DFT results

Q: What does PBE+D3(BJ) give for a free-standing 2D crystal of InTe (untwisted bilayer, Te facing a hollow of the other layer)?
A: The binding energy per unit area between the two layers is 0.301 J m-2.

Task: estimate the PBEsol result for PtCoFe₂ (Pmmm).
Answer: atomic volume 12 A^3/atom

Q: What does PBE give for ordered InNa₀.₅Li₀.₅O (P4/mmm) (periodic 2/2 multilayer) (remark: doubtful: the k-mesh, or the interpolation on it, may be too coarse)?
A: The density of electronic states g(E) within roughly 0.4 eV on either side of the Fermi level is 0.198 states/eV per atom.

Task: estimate the vdW-DF result for a sheet of WSSe (two layers, parallel, Se over a hollow) (remark: doubtful).
Answer: ionization energy 5.9 eV

Q: What does PBEsol give for TlKOSe (Pmm2)?
A: The calculated energy gap is 0.0 eV.

Task: estimate the PBE result for Al₂Cu₂AgNi (P4mm) (periodic 2/2 multilayer).
Answer: density of electronic states g(E) within roughly 0.4 eV on either side of the Fermi level 0.332 states/eV per atom

Q: What does r²SCAN give for Mn2Cu2Cd2AlIn (P4mm) (1 + 1 superlattice)?
A: The net magnetization is 0.9 Bohr magnetons per atom.

Q: What does r²SCAN give for VTiGe₂Si₂ (F222) (periodic 1/1 multilayer)?
A: The density of electronic states g(E) within roughly 0.4 eV on either side of the Fermi level is 0.357 states/eV per atom.

Task: estimate the rVV10 result for a free-standing 2D crystal of TlLuPI (180°-twisted bilayer, Tl-on-Lu stacking) (remark: doubtful).
Answer: ionization energy 5.5 eV

Task: estimate the PBE result for NiPdCoMn (Pmmm).
Answer: density of electronic states g(E) within roughly 0.4 eV on either side of the Fermi level 1.147 states/eV per atom, spin polarisation of the electronic states near the Fermi level -16.67 % and highest spin magnetic moment among all atomic sites 3.155 μB

Task: estimate the PBE+D3(BJ) result for CsRbSn2Br6 (P4/mmm) (2 + 2 superlattice).
Answer: hole effective mass (harmonic mean over directions) 0.047 m_0

Q: What does PBEsol give for siderite (FeCO3) (R-3c)?
A: The density of electronic states g(E) within roughly 0.4 eV on either side of the Fermi level is 0.628 states/eV per atom, the spin polarisation of the electronic states near the Fermi level is -99.97 % and the highest spin magnetic moment among all atomic sites is 3.374 μB.
As measured, FeCO3 (R-3c) has an ordered moment of 5 μB (calcite type, for Fe, neutron diffraction).

Q: What does PBE+D3(BJ) give for a free-standing 2D crystal of PtSSe (bilayer, 0° twist, S atop Se)?
A: The unit cell dimension a is 3.620 Å, the average distance from each atom to its closest neighbor is 2.444 Å, the separation of the outermost nuclei along the surface normal is 8.649 Å and the center-to-center interlayer distance is 6.071 Å.

Q: What does rev-vdW-DF2 give for a free-standing 2D crystal of WTe₂ (bilayer, 180° twist, Te above a hollow site)?
A: The unit cell dimension a is 3.539 Å, the average distance from each atom to its closest neighbor is 2.733 Å, the separation of the outermost nuclei along the surface normal is 10.96 Å and the center-to-center interlayer distance is 7.332 Å.

Task: estimate the r²SCAN result for Al₄Cu₂NiCo (P4/mmm) (periodic 1/1 multilayer).
Answer: density of electronic states g(E) within roughly 0.4 eV on either side of the Fermi level 0.251 states/eV per atom, spin polarisation of the electronic states near the Fermi level 1.23 % and highest spin magnetic moment among all atomic sites 0.772 μB

Task: estimate the MACE-MPA-0 (machine-learned potential) result for PdRuCo8 (P2/m) (1 + 1 superlattice).
Answer: atomic volume 12 A^3/atom

Q: What does vdW-DF-cx give for a sheet of MoS2 (two layers, turned 180°, S over a hollow)?
A: The binding energy per unit area between the two layers is 0.425 J m-2.

Q: What does PET-OMat-S (machine-learned potential) give for SrCa (Pmmn) (2 + 2 superlattice)?
A: The atomic volume is 48 A^3/atom.

Task: estimate the PBEsol result for ordered PtGe₀.₅Si₀.₅ (Pmc2₁).
Answer: density of electronic states g(E) within roughly 0.4 eV on either side of the Fermi level 0.257 states/eV per atom

Q: What does PBEsol give for a free-standing 2D crystal of HfSSe?
A: The conduction band minimum below the vacuum level is 5.1 eV.

Task: estimate the PBE result for ordered HgSe₀.₅Te₀.₂₅S₀.₂₅ (P3m1) (periodic 2/2 multilayer).
Answer: density ρ 7.418 g/cm^3, average distance from each atom to its closest neighbor 2.694 Å, unit cell dimension a 4.454 Å, c lattice constant 29.19 Å, average distance between Te and its 4 nearest neighbours 2.833 Å and average distance between S and its 4 nearest neighbours 2.657 Å

Q: What does PBEsol give for ferroelectric TaLiO₃ (R3c)?
A: The density ρ is 7.442 g/cm^3, the average distance from each atom to its closest neighbor is 1.945 Å, the unit cell dimension a is 5.144 Å, the c lattice constant is 13.78 Å and the average distance between Ta and its 6 nearest neighbours is 1.990 Å.
Experiment gives it a density of 7.46 g/cm³ (trigonal (3m), single crystal) and a = 5.153, c = 13.781 Å (diffraction).

Q: What does r²SCAN+D3(BJ) give for Al₂In₄PNSb₄ (P-4m2) (periodic 1/1 multilayer) (remark: doubtful: it includes the strain energy of another functional's geometry)?
A: The formation energy is -0.1 eV/atom.

Q: What does LAK give for a free-standing 2D crystal of WS₂ (parallel bilayer, S-on-S stacking)?
A: The ionization energy is 5.7 eV.